Simulation summary

HfTiSrBaO₆ (100) (I4̄) (thickness t = 8.5 Å) was studied in GGA-PBEsol, where its surface energy equals 1.22 J/m².
CuSe₂ (010) (Pnnm) (thickness t = 9.2 Å) was studied in GGA-PBE, where its density of states within about 0.2 eV of the Fermi level equals 0.505 states/eV per atom.
Within PBEsol0, GaAl₃P₃As (Amm2) (remark: doubtful: it includes the strain energy of another functional's geometry) is found to have an energy of mixing from Ga4P3As and Al4P3As in the Amm2 structure of -1.655 meV/atom.
An atomically thin sheet of β-PbO (2-layer) was studied in r2SCAN+D3(BJ), where its mean electron effective mass equals 0.42 electron masses.
GaInCu₂O₄ (101̄0) (P3̄m1) (thickness t = 10.9 Å) was studied in rSCAN, where its ionization potential equals 5.15 eV.
Within r²SCAN, the (11-20) surface of Cs2O (R-3m) (10.7 Å film) is found to have an ionization potential of 2.02 eV.
Sn₂ZnNa₆ (010) (C2/m) (thickness t = 10.9 Å) was studied in LDA (remark: doubtful), where its work function equals 3.38 eV.
alpha-WB (110) (thickness t = 5.5 Å) was studied in GGA-PBEsol, where its density of states within about 0.4 eV of the Fermi level equals 0.456 states/eV per atom.
Within PBE+D3(BJ), an atomically thin sheet of BiSbGa₂Te₆ (Pm) (thickness 1 layer) (remark: doubtful) is found to have an electron affinity of 4.51 eV.
The (001) surface of rock-salt ScSb (Fm-3m) (5.9 Å film) was studied in PW91 (remark: doubtful: it includes the strain energy of another functional's geometry), where its surface energy equals 0.51 J/m².
ordered Mg₀.₅Zn₀.₅O (Pm) was studied in HSE, where its calculated widest gap near the Fermi level equals 3.364 eV and its calculated gap between filled and empty levels equals 3.364 eV. Measurements on Mg0.5Zn0.5O (alloy, P63mc) find a band gap of 4.5 eV (film).
Within GGA-PBEsol, In₂O₃ (001) (C2/m) (thickness t = 19.8 Å) is found to have an electron affinity of 5.80 eV. As measured, In2O3 (Ia-3) has an electron affinity of 4.5 eV.